Computed values

compound, symmetry, theory, remark, computed energy band gap [eV], measured
perovskite holmium scandium oxide, -, HSE, 4f levels left out, 6.4, "HoScO3 (Pnma): band gap = 5.95 eV (film, ellipsometry)"
titanium nickel germanide TiNi₉Ge₂, P4/mmm, r²SCAN, -, 0.0, -
lithium actinium silicide LiAcSi, P6₃/mmc, HSE, -, 0.0, -
CH₆GeI₃N₃, P2₁/c, HSE, -, 3.2, -
ordered Mg₀.₅Zn₀.₅Se, Pmc2₁, HSE, -, 3.0, -
C12H17AlK4O18, P-1, HSE, -, 6.2, -
C₂H₆O₂S, Cmcm, HSE, -, 8.0, -
barium zinc germanide Ba₃Zn₃Ge₂, Cmcm, r²SCAN, -, 0.0, -
BaFe2Se3, Pmc21, HSE, -, 2.0, "BaFe2Se3 (Pnma): band gap = 0.25 eV (single crystal, 300 K, optical conductivity onset from reflectivity)"
Na6OSI2, Fm-3m, r²SCAN, -, 3.0, -
yttrium iron silicide YFe₁₁Si, C2/m, r²SCAN, -, 0.0, -
Zr3Ag4, I4/mmm, r²SCAN, -, 0.0, -